When HgCr2S4 (Fd-3m) is calculated with PBE0, the volume is 19.4 Å³/atom.

We ran PBEsol on orthorhombic nickel monosilicide (Pnma, no. 62) and found that its volume is 11.8 Å³/atom. Experimentally, NiSi (Pnma) has a volume of 12.15 Å³/atom (diffraction).

When chalcopyrite zinc tin arsenide (I-42d, no. 122) is calculated with PBEsol, the longitudinal speed of sound is 4.34 km/s, the transverse speed of sound is 2.42 km/s and the Debye temperature is 272 K. Experimentally, it has a transverse speed of sound of 2.49 km/s and a Debye temperature of 271 K (chalcopyrite).

We ran PBE0 on B4C (Cm) (remark: of the electrons alone, at long wavelengths) and found that its refractive index is 2.53 and its birefringence is 0.0315. In experiments on B4C (trigonal, R-3m), the refractive index is 3.231 (at 589 nm).

We ran rVV10 on Pt5Se4 (P21/c) and found that its formation energy is -0.28 eV/atom. When Pt5Se4 (P21/c) is measured, the formation enthalpy is -63.4 kcal/mol (298 K).

When spinel sodium molybdate is calculated with SCAN, the calculated least direct gap is 4.87 eV. Measurements on it find an optical gap of 4.57 eV (absorption edge from [F(R)hv]^2 plot, UV-Vis diffuse reflectance).

We ran rev-vdW-DF2 on spinel cadmium chromium selenide and found that its net magnetic moment is 0.86 μB/atom. Experimentally, CdCr2Se4 (Fd-3m) has a saturation moment per atom of 0.849 μB (spinel, single crystal, 4.2 K, flux grown).

When SbF3 (antimony(III) fluoride) (Ama2, no. 40) is calculated with rev-vdW-DF2, the volume is 16.2 Å³/atom. Experimentally, it has a volume of 16.76 Å³/atom (diffraction).

We ran r2SCAN+U+rVV10 on TiOBr (Pmmn) and found that its spin moment of Ti is 0.68 μB.

When kesterite copper zinc tin sulfide is calculated with PBEsol, the lattice constant a is 5.375 Å and the lattice constant c is 10.758 Å. Experimentally, it has a = 5.432 Å (powder, X-ray diffraction).

We ran vdW-DF2 on δ-caesium lead iodide (Pnma, no. 62) and found that its formation energy is -1.14 eV/atom. In the lab, CsPbI3 (Pnma) shows a formation enthalpy of -538.9 kJ/mol, or -1.117 eV/atom (solution calorimetry in DMSO).

We ran vdW-DF3-opt2 on α-lithia and found that its isotropic shear modulus is 72.8 GPa, its isotropic Young's modulus is 169 GPa, its isotropic Poisson's ratio is 0.162, its elastic constant C11 is 210 GPa, its elastic constant C12 is 20.4 GPa and its elastic constant C13 is 20.4 GPa. As measured, Li2O (Fm-3m) has a Young's modulus of 140 GPa (ceramic), a C11 of 202 GPa (300 K, inelastic neutron scattering) and a C12 of 25 GPa.

We ran r2SCAN on zircon-type cerium orthovanadate and found that its spin moment of Ce is 0.86 μB.

When CoS2 (Pa-3) is calculated with B3LYP, the volume is 16.1 Å³/atom. Measurements on CoS2 (Pa-3) find a volume of 14.16 Å³/atom (295 K, diffraction).

When GaV4S8 (F-43m, no. 216) is calculated with rev-vdW-DF2, the net magnetic moment is 0.06 μB/atom. When it is measured, the saturation moment per atom is 0.062 μB.

When Tb4GaSbS9 (Aea2) is calculated with PBE, the formation energy is -1.56 eV/atom.